DFT (LDA) predicts that Ga2Al3PSb4 (R3m, rhombohedral) (+1% (0001) biaxial strain) has an atomic volume of 27.1 A^3/atom.
SevenNet-0 (machine-learned potential) gives Sn3GeSi2N8 (Pm, monoclinic) (-2% [001] uniaxial strain) an atomic volume of 13.8 A^3/atom.
DFT-PBEsol gives alpha-Ta5Si3 (I4/mcm, tetragonal) an atomic volume of 15.6 A^3/atom. In the lab, it shows a volume of 15.76 Å³/atom (diffraction).
DFT-PBEsol gives CuPt-ordered In2PAs (R3m, rhombohedral) (ε_biax = +2% in the (0001) plane, all other strains zero) an E(ε) − E(0) of 8.421 meV atom⁻¹ and an average in-plane stress (σxx + σyy)/2 (tensile > 0) of 2.692 GPa.
WC+SOC predicts that Li3Cu (Pm-3m) has a density of states within about 0.2 eV of the Fermi energy of 0.369 states/eV per atom.
DFT-HSE06 predicts that a sheet of BiAs3Se2Te4 (on the lattice of BiSb3Se2Te4) (remark: doubtful) has an EA of 4.95 eV.
MS2 gives NaCr2O4 (Imma, orthorhombic) (remark: not the ground state) a max. atomic spin moment ms of 2.374 Bohr magnetons.
DFT-PBE predicts that RuNbO4 (Cmmm, orthorhombic) has a net spin moment of 0.17 μB/atom.
DFT-PBEsol predicts that MgZn2O3 (C2/m, monoclinic) (-1.5% (001) biaxial strain) has a cell length a of 15.38 Å, a lattice constant b of 2.966 Å, a length of lattice vector c of 5.248 Å, a crystallographic density Dx of 5.956 g/cm³, an avg. NN distance rNN of 2.102 Å and a shortest O–neighbor distance in the first coordination shell of 2.091 Å.
DFT-PBEsol predicts that Fe2CoNi (Amm2) has a density of states within about 0.4 eV of the Fermi energy of 0.977 states/eV per atom, a spin polarization P close to the Fermi level of -56.84 % and a max. atomic spin moment ms of 2.674 Bohr magnetons.
DFT-HSE06 gives Ti2Pt2SiGe (P-4m2, tetragonal) a calculated direct gap Eg,dir of 1.684 eV.
GLLB-SC gives InAlO3 (Imma) (+1% biaxial strain in the (010) plane) a calculated VBM–CBM gap of 3.51 eV.
AM05 gives Al2B2N3As (Pmm2, orthorhombic) an effective mass of electrons of 0.30 m₀.
DFT-PBEsol gives NbSi5C6 (P3m1, trigonal) an atomic volume of 10.9 A^3/atom.
rev-vdW-DF2 predicts that HfPtS2Se2 (P2/m, monoclinic) has an atomic volume of 22.0 A^3/atom.
Tersoff (force field) gives 6H-SiC (P63mc) (+2.4% biaxial strain in the (11-20) plane) an E(ε) − E(0) of 19.26 meV atom⁻¹ and an average in-plane stress (σxx + σyy)/2 (tensile > 0) of 11.96 GPa.